First-principles data

formula	space group	case	theory	E_f [eV/atom]	lab value
tetragonal BaCoS2	I-42d	-	r2SCAN	-1.39	-
tetragonal Ba4Mn2Ti3As2O9	I4mm	-	r²SCAN+rVV10	-2.80	-
Cs2Ca2BrCl5	I422	-	r²SCAN+rVV10	-2.61	-
hexagonal SrGe2	P63/mmc	-	r2SCAN	-0.51	-
tetragonal NdOBr	P4/nmm	-	PBE	-2.85	-
monoclinic S6O	P21	-	r²SCAN+D4	-0.12	-
orthorhombic CuGeO3	Pmma	-	r2SCAN	-1.36	-
GeAs2O4F2	P1	-	PBE	-1.62	-
Mg6Ni3Ru	R32	-	r2SCAN	-0.02	-
tetragonal BaZn2GeAs	I4mm	-	r²SCAN+rVV10	-0.56	-
monoclinic BaCo2(PO4)2·H2O	C2	-	r²SCAN+U	-2.20	-
orthorhombic TaNCl2	Imm2	-	PBE	-0.83	-
triclinic TlSbTe2	P-1	-	r²SCAN+rVV10	-0.21	-
tetragonal Sr2PtIrO5	P4/m	NSP calculation	r2SCAN	-1.76	-
tetragonal AgTiO2F	I4/mcm	-	r2SCAN	-2.38	-
hexagonal RbTe	P-62m	-	r²SCAN+rVV10	-1.00	-
tetragonal FeAsO4	I-4	-	PBE	-1.20	FeAsO4 (P21/c): formation enthalpy -899 kJ/mol (298.15 K, calorimetry)
trigonal PbTa2S3	P-3m1	-	r²SCAN+rVV10	-0.89	-
monoclinic Li2CuF4	P21/c	-	r2SCAN	-2.56	-
hexagonal KAg3BaS3	P-6c2	-	r²SCAN+rVV10	-0.94	-
monoclinic RbNi(SeH)Se	P21/m	-	r2SCAN	-0.57	-
rhombohedral CsCrH2F2	R3m	-	r²SCAN+rVV10	-1.66	-
MoGe2	Pnma	-	r²SCAN+rVV10	-0.18	-
rhombohedral SrRhPdHg	R3m	-	r2SCAN	-0.43	-
Ta2Be3C4	P63/mmc	-	r2SCAN	-0.17	-
tetragonal La2Pt2InH5	P4/mbm	-	r2SCAN	-0.63	-
VO2(B)	C2/m	-	r²SCAN+U	-2.46	V2O4 (P21/c): formation enthalpy -342 kcal/mol (298 K)
triclinic KMn(SeO4)2	P-1	-	r2SCAN	-1.22	-
cubic LiCu3HfSe4	P-43m	-	HSE06	-0.89	-
monoclinic Fe2O3	C2/m	-	r²SCAN+U	-1.64	Fe2O3 (hematite, R-3c): formation enthalpy -822.54 kJ/mol, or -1.705 eV/atom (298 K)
hexagonal KNaTe	P63/mmc	-	r2SCAN	-1.17	-
α-Bi2Se3	-	-	r²SCAN+D4	-0.44	formation enthalpy -139.6 kJ/mol (powder, 298 K, EMF of concentration cells)